Simulation summary

According to DFT-PBEsol, magnesium gallium lead oxide (MgGa2PbO6) (No. 148) (at 3 GPa) has an average electron effective mass of 0.28 m_e.

At the WC level, AcH2 (Fm-3m) (-2.25% uniaxial strain along [111]) shows a density of states within about 0.2 eV of the Fermi energy of 0.307 states/eV per atom and a mean Fermi velocity ⟨vF⟩ of 5.611 10⁵ m/s.

At the DFT (LDA) level, potassium niobium oxide (K3NbO8) (No. 121) (remark: doubtful) shows a harmonic average of the effective mass of holes over crystal directions of 3.950 m_e.

Measurements on Nd2O3 (P321) find a volume of 15.35 Å³/atom (diffraction). According to rigid-ion Morse (force field), A-neodymia has a mean atomic volume of 15.7 Å³/atom.

At the PBE+D3 level, B2NP (No. 35) (remark: doubtful: it includes the strain energy of another functional's geometry) shows a formation enthalpy of -0.27 eV per atom.

At the PBE+U level, MgCdCrO4 (Imma) shows a mean atomic volume of 12.1 Å³/atom.

According to DFT-PBEsol, potassium antimonide (KSb2) (No. 227) has an incompressibility of 37 GPa.

At the DFT (LDA) level, ordered PtGe0.5Si0.5 (No. 26) shows a density of states within about 0.2 eV of the Fermi energy of 0.249 states/eV per atom.

At the DFT-r2SCAN level, CdRb4AsP (No. 160) (fixed K4CdAsP cell) shows a calculated band gap of 1.06 eV.

According to DFT-HSE06, calcium lead bromide (Ca2PbBr6) (No. 164) has a calculated band gap of 4.07 eV.

At the GFN1-xTB (tight binding) level, ordered BiTe0.5Se0.5 (No. 156) (uniaxial [1-100] strain of -3%) shows a ΔE vs. the undeformed cell of 3.143 meV atom⁻¹ and a uniaxial stress (tension positive) of -1.147 GPa.

Experimentally, ZnO (P63mc) has a volume of 11.80 Å³/atom (diffraction). According to DFT (LDA), ZnO (P42/mnm) has a mean atomic volume of 11.9 Å³/atom.

According to DFT-PBE, Li2GeTeO6 (No. 146) (-1% (11-20) biaxial strain) has an average electron effective mass of 0.56 m_e.

According to DFT-PBE, CuAuSn intermetallic (No. 139) (-4.5% (110) biaxial strain) has an out-of-plane strain ε⊥ for the (110) orientation of 8.141 %.

In the lab, unstrained SiO2 (P3221) shows a highest zone-centre phonon of 1157 cm⁻¹ (1.5 K, infrared reflectivity fit). According to DFT-PBEsol, α-quartz SiO2 (P3121) (+2.4% biaxial strain in the (0001) plane, other dimensions held) (remark: without LO-TO splitting) has a top zone-centre optical mode of 1150 cm-1.

According to DFT-PBEsol, Sb2S2Te (I4/mmm) has a mean atomic volume of 24.6 Å³/atom.

As measured, unstrained Tl3SbS3 (R3m) has an electron mass of 0.12 m_e (10 K, from exciton line shapes in wavelength-modulated reflection). According to DFT-r2SCAN, Tl3SbS3 (No. 160) (strained +4.5% in shear between [0001] and [1-100]) (remark: doubtful: the k-points may have missed a band edge, or a crossing of bands) has an average electron effective mass of 0.39 m_e.

According to rev-vdW-DF2, Sn4C3Ge (No. 160) has a density of states within about 0.2 eV of the Fermi energy of 0.218 states/eV per atom.

According to PBE+D3(BJ), GeBi2I2 (No. 166) (+2.4% (0001) biaxial strain) has a mean atomic volume of 34.5 Å³/atom.

At the DFT-PBEsol level, HfMn3Fe3Ge6 (P2) shows a unit-cell parameter a of 4.967 Å, a b-axis length of 7.979 Å, a c of 4.985 Å, a density of 9.143 g/cm^3, a mean nearest-neighbour (NN) spacing of 2.487 Å and a lattice angle β of the conventional cell of 119.5 degrees.

At the DFT-PBEsol level, hafnium zirconium titanium nitride (Hf2ZrTiN4) (No. 10) shows a unit-cell parameter a of 5.446 Å, a b-axis length of 3.151 Å, a c of 5.451 Å, a density of 10.40 g/cm^3, a mean nearest-neighbour (NN) spacing of 2.213 Å and a lattice angle β of the conventional cell of 109.5 degrees.

According to GFN1-xTB (tight binding), ordered Sn0.25Ge0.625Si0.125 (No. 156) (ε = +2.25% along [0001], all other strain components zero) has a ΔE vs. the undeformed cell of 4.960 meV atom⁻¹ and a uniaxial stress (tension positive) of 2.650 GPa.

According to DFT-PBE, half-Heusler PtTiGe (+1% (111) biaxial strain) has a ΔE vs. the undeformed cell of 3.113 meV atom⁻¹ and an average in-plane normal stress (+ tensile, − compressive) of 2.733 GPa.

At the DFT-PBEsol level, SiIn (No. 119) shows a density of states within about 0.2 eV of the Fermi energy of 0.469 states/eV per atom and a mean Fermi velocity ⟨vF⟩ of 10.58 10⁵ m/s.